PET-OMat-S (machine-learned potential) run on WNbV2O8 (Cmmm) (remark: doubtful: it relaxed to a cell whose proportions differ from the given one's by over 8%; without LO-TO splitting) finished: highest phonon wavenumber at q = 0 (without LO–TO splitting) = 787 cm-1
DFT-PBEsol run on Cs2CuSbF6 (P4/mmm) finished: volume per atom = 19.3 A^3/atom
DFT-PBEsol run on Ca2WTeO8 (I-4) finished: computed smallest valence-to-conduction band gap at the same k-point = 2.973 eV
DFT (r2SCAN) run on La2O3 (P-3m1), on the lattice of Nd2O3 finished: computed energy band gap = 4.21 eV; vs experiment: unstrained La2O3 (P-3m1): band gap = 6.0 eV (approximate)
revPBE run on M'-YTaO4 (P2/c), +2% uniaxial strain along [001], other dimensions held finished: computed energy band gap = 4.04 eV; vs experiment: YTaO4 (P2/c): optical gap = 5.1 eV (at an unstated temperature, from absorption and luminescence, on a powder)
GW (G0W0@PBE) run on Ga2AlAs3 (P3m1), +3% biaxial strain in the (0001) plane, other dimensions held finished: computed energy band gap = 0.77 eV
MACE-MPA-0 (machine-learned potential) run on SnSiO4 (C2/m), -2% biaxial strain in the (100) plane finished: strain energy per atom = 3.050 meV per atom, average in-plane normal stress (+ tensile, − compressive) = -1.204 GPa
DFT-PBEsol run on HfZr3N4 (P-6m2), -2.25% biaxial strain in the (0001) plane (remark: doubtful: the k-mesh, or the interpolation on it, may be too coarse) finished: electronic DOS in a window of about ±0.2 eV centered on the Fermi energy = 0.293 states/eV per atom
rev-vdW-DF2 run on PtTe (R-3m), -3.6% biaxial strain in the (10-10) plane, other dimensions held finished: electronic DOS in a window of about ±0.2 eV centered on the Fermi energy = 0.481 states/eV per atom, average Fermi velocity = 8.494 10⁵ m/s, strain energy per atom = 32.53 meV per atom, average in-plane normal stress (+ tensile, − compressive) = -6.984 GPa
WC run on InGaAl2O6 (R3) finished: conduction-band effective mass = 0.28 m_0
TPSS run on BaSrTiPbO6 (Pmm2), +2.4% biaxial strain in the (001) plane, other dimensions held finished: conduction-band effective mass = 0.51 m_0
RPBE run on rock-salt MgS, -1% uniaxial strain along [001] finished: strain energy per atom = 0.747 meV per atom, uniaxial stress (tension positive) = -1.175 GPa
DFT (r2SCAN) run on YLuTaNbO8 (P2) finished: average Lu-site bond length (6 nearest neighbors) = 2.293 Å
DFT-PBEsol run on Bi2Se3, isolated sheet finished: computed smallest valence-to-conduction band gap at the same k-point = 1.173 eV
DFT-PBE run on NiPdSi2 (Pmc21) finished: computed energy band gap = 0.00 eV
DFT-PBEsol run on HfSiC2 (P63mc) finished: conduction-band effective mass = 0.31 m_0
DFT-PBEsol run on NbWO4 (Cmmm), -0.75% uniaxial strain along [100] finished: volume per atom = 11.3 A^3/atom
DFT-PBE run on Pt4SiGe5 (Imm2) finished: electronic DOS in a window of about ±0.2 eV centered on the Fermi energy = 0.492 states/eV per atom
MACE-MPA-0 (machine-learned potential) run on Bi2ScAlO6 (P4/mmm) finished: formation energy = -2.19 eV atom⁻¹
DFT (r2SCAN) run on AgAlS2 (P3m1), +2% uniaxial strain along [1-100] finished: strain energy per atom = 2.266 meV per atom, uniaxial stress (tension positive) = 1.898 GPa
revPBE run on HfTi (Pm-3m) finished: electronic DOS in a window of about ±0.2 eV centered on the Fermi energy = 2.149 states/eV per atom, average Fermi velocity = 3.042 10⁵ m/s
GW (G0W0@PBEsol) run on wurtzite GaN (P63mc) finished: computed energy band gap = 3.16 eV; vs experiment: band gap = 3.4 eV (wurtzite, optical)
MACE-MPA-0 (machine-learned potential) run on Sr2ZrRuO6 (I4/m) finished: volume per atom = 13.5 A^3/atom
DFT-PBEsol run on PbCaSn2O6 (P4/mmm) finished: conduction-band effective mass = 0.24 m_0
DFT-PBE run on Mn2FeNi (P4/mmm), -2.25% uniaxial strain along [110] finished: total magnetic moment per atom = 1.90 μB/atom
PBE+D3(BJ) run on 2H-WSSe (P63mc) finished: volume per atom = 18.6 A^3/atom
CHGNet 0.3.0 (machine-learned potential) run on Sn3SSeTe (I4mm), +2% biaxial strain in the (100) plane finished: volume per atom = 29.3 A^3/atom
DFT-PBE run on GaScAl2O6 (R3), +1.6% biaxial strain in the (11-20) plane, other dimensions held (remark: doubtful) finished: mh* (harmonic average over directions) = 1.748 m_0
PBE+U run on Mn2HfCrO6 (Pmm2) finished: lattice constant a = 5.504 Å, b = 5.539 Å, lattice parameter c = 4.282 Å
DFT-PBEsol run on Si2C3 (Imma), at 9 GPa finished: volume per atom = 8.9 A^3/atom
DFT-PBEsol run on InGaN2 (P4/mmm), at 5 GPa finished: volume strain εV = -2.412 %
DFT (LDA) run on Mn2PtPd (P4/mmm) (remark: not the ground state) finished: electronic DOS in a window of about ±0.2 eV centered on the Fermi energy = 0.584 states/eV per atom, average Fermi velocity = 5.401 10⁵ m/s, spin polarization around the Fermi energy = -41.07 %, largest local spin magnetic moment μ_spin = 3.865 μB; vs experiment: ordered moment = 4.093 μB (L1_0 (CuAu-I type), Pt/Pd disordered, for Mn, 296 K, neutron powder diffraction)